DFT results

## Mn3Ga2Si [No. 65]
r2SCAN+rVV10 results
volume: 12.7 Å³/atom

## B2 InTe, at 6 GPa
LDA results
volume: 24.3 Å³/atom
observed: InTe (Fm-3m) at ambient pressure: volume 29.22 Å³/atom (diffraction)

## TaIr3Al2 [P4/mmm]
PBEsol results
volume: 14.1 Å³/atom

## Co2TaSi2 [No. 139], -1.2% biaxial strain in the (100) plane
SG4 results
volume: 12.2 Å³/atom